First-principles data

Cd₄Sr₄SiGe₃ [I4mm], with the lattice vectors of Ca₄Cd₄SiGe₃
functional: GGA-PBEsol
density of electronic states g(E) within roughly 0.4 eV on either side of the Fermi level: 0.268 states/eV per atom

IrRhZnGa [F-43m]
functional: GGA-PBEsol
resistivity ρ at 300 K: 3.1 μΩ cm

Al₄GaInP₂Sb₄ [Cm]
functional: r2SCAN+SOC
ΔH_f: -0.34 eV atom⁻¹

PtSrP [P6₃/mmc]
functional: r²SCAN
density of electronic states g(E) within roughly 0.2 eV on either side of the Fermi level: 0.484 states/eV per atom
polarization-averaged intraband plasma energy: 5.052 eV
ħω_p,ab: 6.132 eV
c-axis unscreened plasma energy: 1.175 eV
direction-averaged ρλ: 15.22 10⁻¹⁶ Ω m²
basal-plane resistivity scaling figure of merit (ρ_0λ): 10.50 10⁻¹⁶ Ω m²

In₃RuFe₂ [P4/mmm]
functional: GGA-PBEsol
remark: without LO-TO splitting
highest-frequency Γ mode without LO–TO splitting: 222 1/cm

InCuNiPd [I4̄m2]
functional: GGA-PBEsol
lowest zone-centre optic mode frequency (negative when imaginary): 146.0 1/cm
phonon-limited in-plane resistivity ρ_ab at room temperature: 5.468 μΩ cm
phonon resistivity ρ_ph parallel to c at room temperature: 2.632 μΩ cm
dimensionless electron–phonon coupling λ_el-ph: 0.133
electron mean free path at room temperature: 26.74 nm

ScMgNO [Pmma]
functional: r2SCAN+D3(BJ)-ATM
cell volume per atom: 12.2 Å3/atom

BaO₄Br₂ [Ccce]
functional: vdW-DF-C09
cell volume per atom: 18.0 Å3/atom

IrSn2 [P42/mnm]
functional: r²SCAN
density of electronic states g(E) within roughly 0.2 eV on either side of the Fermi level: 0.265 states/eV per atom
total-energy difference E − E_Fm3̄m: 81.53 meV per atom

InNaK₂I₄ [P2/m], +0.75% uniaxial deformation along [010]
functional: LDA
strain energy per atom: 0.088 meV per atom
longitudinal stress in uniaxial tension (+) or compression (−): 0.101 GPa

SnPbSc₂O₆ [R3̄]
functional: PET-MAD-S 1.6 (machine-learned potential)
cell volume per atom: 14.1 Å3/atom

chalcopyrite LiInTe2 [I-42d], +2.4% biaxial strain in the (110) plane
functional: r2SCAN+D3(BJ)
static relative permittivity: 9.2
expt.: unstrained LiInTe2 (tetragonal, I-42d): static permittivity = 7.9

cesium triiodide [R3̄m]
functional: RPA@r2SCAN
ΔH_f: -1.12 eV atom⁻¹
expt.: CsI3 (orthorhombic, Pnma): formation enthalpy = -361 kJ/mol

rock-salt ZnO [Fm-3m], +1% uniaxial strain along [001]
functional: HSE
calculated energy band gap: 2.65 eV
expt.: unstrained ZnO (wurtzite, P63mc): band gap = 3.37 eV (bulk)

Cs2NaAlBr5F [I4mm]
functional: r2SCAN+D3(BJ)
ΔH_f: -2.15 eV atom⁻¹

Na2LiNb3O6 [Cm]
functional: r2SCAN+D3(BJ)-ATM
mean electronic dielectric constant ε_∞: 7.792
polarization-averaged long-wavelength refractive index: 2.791

GaInCu₂Se₂Te₂ [C2], (001)-plane biaxial strain: -1.5%
functional: r²SCAN
cell volume per atom: 25.5 Å3/atom

NaF₃ [R3̄m]
functional: r²SCAN
calculated minimum direct energy gap: 2.807 eV

Pt2Cu5Ni [I4/mmm], +2% biaxial strain in the (100) plane, other dimensions held
functional: HSE
calculated energy band gap: 0.00 eV

PbCa₃S₄ [P4/mmm]
functional: GGA-PBEsol
remark: doubtful
mean electronic dielectric constant ε_∞: 7.871
polarization-averaged long-wavelength refractive index: 2.806

barium disilicide [P4₃32], +2.4% biaxial strain in (001), no Poisson relaxation
functional: r2SCAN+D4
calculated energy band gap: 0.16 eV
expt.: unstrained BaSi2 (Pnma): band gap = 1.24 eV (diffuse reflectance)

Be₄Na₄AsP₃ [I4mm], under an applied pressure of 6 GPa
functional: GGA-PBEsol
static relative permittivity: 11.4

V₃HfS₃Se₅ [P3m1]
functional: HISS
calculated energy band gap: 0.00 eV

ZnAl2SeTe3 [P1]
functional: GGA-PBEsol
ΔH_f: -0.50 eV atom⁻¹

Y₃SnC [Pm3̄m]
functional: MACE-MPA-0 (machine-learned potential)
cell volume per atom: 23.5 Å3/atom

Hf2ZrS2Se2Te2 [C2/m]
functional: r2SCAN+D3(BJ)
average distance from Hf to its 6 nearest neighbors: 2.647 Å
average distance from Zr to its 6 nearest neighbors: 2.820 Å

GaIn₃Se₃S [Cm], under an applied pressure of 4 GPa
functional: r2SCAN0
calculated energy band gap: 2.24 eV

MgHfIrAl [F-43m]
functional: WC
density of electronic states g(E) within roughly 0.2 eV on either side of the Fermi level: 0.227 states/eV per atom
average Fermi velocity: 3.177 10⁵ m/s

V₄Nb₂N₃ [C2]
functional: GGA-PBEsol
cell volume per atom: 11.2 Å3/atom

ZnCd₄STe₄ [R3m]
functional: Stillinger-Weber (force field)
cell volume per atom: 30.8 Å3/atom

Hg₄CdSe₃Te₂ [Imm2], (001)-plane biaxial strain: +1.6%
functional: GGA-PBEsol
cell volume per atom: 31.2 Å3/atom

Ni₂V₃ [I4/mmm], +2% strain along the [001] axis, no transverse cell relaxation
functional: MEAM (force field)
lowest zone-centre optic mode frequency (negative when imaginary): 82.47 1/cm